Calculated properties

1. lutetium oxyfluoride (R-3m): hybrid DFT (HSE06) average volume per atom 12.5 Å3/atom
2. Tl₂Zr(BO₃)₂ (P-3): r²SCAN+rVV10 average volume per atom 15.3 Å3/atom
3. Co3NiSi2 (P21/m): DFT (r2SCAN) average volume per atom 10.5 Å3/atom
4. cesium thallium trichloride (P2₁/c): r²SCAN+rVV10 average volume per atom 33.5 Å3/atom
5. MgNiBr₆ (Pnn2): r²SCAN+rVV10 average volume per atom 25.8 Å3/atom
6. Rb₂NdScSe₄ (R-3m): r²SCAN+rVV10 average volume per atom 30.0 Å3/atom
7. VCrH₄ (R-3m): DFT (r2SCAN) average volume per atom 6.6 Å3/atom
8. iron(III) oxide (I-4m2): DFT-PBE average volume per atom 13.9 Å3/atom; vs measured: Fe2O3 (R-3c): volume = 10.09 Å³/atom (diffraction)